Bulk modulus, by material and method

Cu3V2O8 (P-1): calculated: r2SCAN+U 92 GPa | measured: 52 GPa (high-pressure synchrotron X-ray diffraction)
olivine LiNiPO4: calculated: r2SCAN+U 111 GPa; r2SCAN+rVV10 116 GPa | measured: 94 GPa (powder, synchrotron XRD in a diamond anvil cell to 39.7 GPa)
tetragonal Mo2B: calculated: DFT (PBE) 292 GPa; r2SCAN meta-GGA 305 GPa | measured: 310 GPa (powder, XRD in a diamond anvil cell to 40 GPa)
Cd2SiO4 (Fddd): calculated: r2SCAN meta-GGA 130 GPa; DFT (PBEsol) 124 GPa; DFT (PBE) 109 GPa; DFT-LDA 139 GPa; HSE06 hybrid DFT 123 GPa | measured: 119.2 GPa (single crystal, 298 K, single-crystal X-ray diffraction in a diamond-anvil cell to 9.51 GPa); 119.5 GPa (thenardite structure, high-pressure structure refinement)
orthorhombic MgAlB14: calculated: r2SCAN meta-GGA 208 GPa | measured: 190 GPa (ultrasonic)
CaC2 (I4/mmm): calculated: MACE-MPA-0 (machine-learned potential) 64.76 GPa | measured: 62 GPa (CaC2-I, tetragonal, powder, in situ high-pressure XRD)
BiS2 (C2/m): calculated: r2SCAN+D4 35 GPa; r2SCAN+rVV10 38 GPa | measured: 35.5 GPa (monoclinic high-pressure phase, powder XRD in diamond anvil cell)
tetrahedrite Cu12Sb4S13: calculated: BEEF-vdW 48 GPa; BLYP 46.6 GPa; vdW-DF2 46.7 GPa | measured: 56.4 GPa (cubic tetrahedrite, low-pressure region, synchrotron X-ray diffraction in diamond anvil cell)
perovskite KMgF3 (Pm-3m): calculated: r2SCAN meta-GGA 78.1 GPa; r2SCAN+D3 80.8 GPa; PBE0 73 GPa; HSE06 hybrid DFT 73.2 GPa; DFT (PBEsol) 73.24 GPa | measured: 75.11 GPa (perovskite, single crystal, 293 K, adiabatic, ultrasonic pulse); 75.6 GPa (298 K, ultrasonic pulse superposition); 75 GPa (cubic perovskite, adiabatic)
scheelite-type CaMoO4 (I41/a): calculated: DFT-LDA 94.9 GPa; DFT (PBE) 72.6 GPa; PBE0 78.5 GPa; DFT (PBEsol) 82.13 GPa; HSE06 hybrid DFT 77.7 GPa | measured: 81.5 GPa (powellite (scheelite type), K' fixed at 4, high-pressure X-ray diffraction); 82 GPa (high-pressure X-ray diffraction); 80 GPa; 83 GPa
skutterudite IrAs3: calculated: DFT-LDA 151 GPa; vdW-DF3-opt2 133 GPa; DFT (PBEsol) 144 GPa; PBE+D3 141 GPa; HSE06 hybrid DFT 152 GPa | measured: 150 GPa (skutterudite)
A7 P (R-3m): calculated: PET-OMAD-S (machine-learned potential) 70.86 GPa; r2SCAN+rVV10 67.8 GPa; DFT (PBEsol) 67.6 GPa; DFT-LDA 59.66 GPa; r2SCAN+D4 67 GPa | measured: 46 GPa (rhombohedral, powder, high-pressure phase, extrapolated to zero pressure, diamond anvil XRD)
orthorhombic perovskite SmFeO3: calculated: r2SCAN meta-GGA 190 GPa; r2SCAN+U 190 GPa | measured: 183 GPa (orthorhombic perovskite, powder, synchrotron XRD in diamond anvil cell)
Zr2InC MAX phase: calculated: LAK 119 GPa; HSE06 hybrid DFT 129 GPa; PBE0 130 GPa; DFT-LDA 137 GPa; r2SCAN meta-GGA 127 GPa | measured: 127 GPa (211 MAX phase, hexagonal, powder, high-pressure XRD in DAC)
CaV2O6 (C2/m): calculated: r2SCAN+rVV10 37 GPa; r2SCAN meta-GGA 34 GPa; HSE06 hybrid DFT 40 GPa; r2SCAN+U 34 GPa; DFT (PBEsol) 28.14 GPa | measured: 49.1 GPa (powder, high-pressure synchrotron X-ray diffraction)
Ca2N (R-3m): calculated: r2SCAN0, Reuss's bound, as under hydrostatic pressure 34.6 GPa; DFT (PBEsol) 36.3 GPa; DFT (PBE) 34.5 GPa; DFT-LDA 39.2 GPa; revPBE+D3 37.7 GPa | measured: 45 GPa (synchrotron powder XRD in a diamond-anvil cell at room temperature); 48.9 GPa (powder, synchrotron XRD in a diamond anvil cell without pressure medium)